Calculated properties

formula  space group  system  functional  result  experimental value
hexagonal InGaO3  P63/mmc  -  r²SCAN+rVV10  bulk modulus B_0 202 GPa  -
Ba5Si8O21  Cc  -  r²SCAN  magnetic moment 0.0 μB per atom  -
Mn4RuAl5  Pmmm  (015) slab  r²SCAN  workfunction 4.7 eV  -
Ba4Nb2O9  P6_3/m  -  HSE06  calculated electronic band gap 5.2 eV  -
Ba5YO6  C2/m  -  r²SCAN  volume per atom 20 Å^3/atom  -
Mn5Sn7  I4mm  (101) surface  r²SCAN  surface formation energy 0.7 J/m²  -
SrGa2Se4  Cccm  -  HSE06  calculated electronic band gap 2.8 eV  -
SrCl4  P-1  -  HSE06  calculated lowest direct bandgap 4.03 eV  -
alpha-NaVO3  C2/c  -  r²SCAN  calculated lowest direct bandgap 3.65 eV  band gap 3.1 eV (powder, 295 K, diffuse reflectance)
FeCo4Ni8  C2/m  -  r²SCAN+DMFT at 600 K with a fixed double counting  resistivity change with the assumed scattering rate scaled by 0.1 17 %; DMFT power factor in the paramagnetic state at 600 K 2.6 μW/(cm K²); κ_e(600 K) from paramagnetic DMFT 28.9 W/m-K  -
Hf3BN2  Immm  -  r²SCAN  magnetic moment 0.0 μB per atom  -
Y4ZnSe3  I4/mmm  -  r²SCAN  magnetic moment 0.0 μB per atom  -
LiAgGa2Te4  I-4  -  a thermal average over PBEsol's bands (fitted to HSE06's, with spin-orbit coupling)  HSE06 conductivity effective mass of electrons 0.177 m_0  -
Li4GeO4  Cmcm  -  r²SCAN  ΔE_f -2.1 eV/atom  -
In4Bi3As  P-43m  -  r²SCAN+rVV10  bulk modulus B_0 42 GPa  -
ZrTi2Sb  Cmcm  (131) surface  GGA-PBEsol  workfunction 4.2 eV  -
Bi2S6O21  P-1  -  r²SCANh  calculated lowest direct bandgap 5.88 eV; calculated E_g^SOC 4.67 eV; ρ_calc 4.03 g/cm3; energy relative to competing phases -41 meV per atom  -
Sc2GaAs  Cmcm  -  G0W0 from r²SCAN  hot-electron lifetime at 2 eV (G0W0) 6.35 fs; hot-electron inelastic mean free path at 2 eV calculated with G0W0 1.6 nm; hot-electron inelastic mean free path at 5 eV calculated with G0W0 0.5 nm; hot-hole lifetime at 2 eV (G0W0) 7.4 fs; hot-hole inelastic mean free path λ_h at 2 eV from one-shot GW 2.4 nm  -
CuBe2GaTe4  I-42m  -  r²SCAN+rVV10  κ_L along a at 300 K (BTE, r2SCAN) 22.59 W/m-K; lattice thermal conductivity along the b axis at 300 K (BTE, r2SCAN) 22.59 W/m-K; c-axis phonon thermal conductivity κ_ph at T = 300 K (Boltzmann transport equation, r²SCAN meta-GGA) 18.94 W/m-K; phonon mean free path at 50% cumulative lattice thermal conductivity at 300 K (BTE, r2SCAN) 161.6 nm; average lattice thermal conductivity κ_L at 300 K without isotope scattering (Boltzmann transport equation, r2SCAN) 22.73 W/m-K; proportion of heat-carrying phonon scattering due to four-phonon interactions in an r2SCAN BTE calculation at 300 K 11.2 %  -
In4GeS4  Pa-3  -  r²SCAN+rVV10  κ_L along a at 300 K (BTE, r2SCAN) 3.90 W/m-K; lattice thermal conductivity along the b axis at 300 K (BTE, r2SCAN) 3.90 W/m-K; c-axis phonon thermal conductivity κ_ph at T = 300 K (Boltzmann transport equation, r²SCAN meta-GGA) 3.90 W/m-K; phonon mean free path at 50% cumulative lattice thermal conductivity at 300 K (BTE, r2SCAN) 221.2 nm; average lattice thermal conductivity κ_L at 300 K without isotope scattering (Boltzmann transport equation, r2SCAN) 3.91 W/m-K; proportion of heat-carrying phonon scattering due to four-phonon interactions in an r2SCAN BTE calculation at 300 K 6.3 %  -
Sr2Cu2In  Immm  (001) slab  GGA-PBEsol  surface formation energy 0.7 J/m²  -
D022 HfAl3  I4/mmm  -  r²SCAN  ΔE_f -0.4 eV/atom  -
TiTa4B6  Cmmm  -  r²SCAN  ρ_calc 12.02 g/cm3; energy relative to competing phases 12 meV per atom; atomisation energy per atom 7.63 eV/atom; DOS(E_F) 0.18 per eV per atom  -
Na2Cu5Si4O14  P-1  -  HSE06  highest Γ-point phonon frequency without LO–TO splitting (HSE06) 1037 cm⁻¹; absolute Raman efficiency of the dominant line above 50 cm⁻¹ at the HSE06 level 19.1 10⁻⁹ per cm and steradian; HSE06-calculated total Raman efficiency S_tot for shifts above 50 cm⁻¹ without LO lines 129.0 10⁻⁹ per cm and steradian; fraction of the total integrated Raman intensity in the strongest peak (HSE06) 15 %  -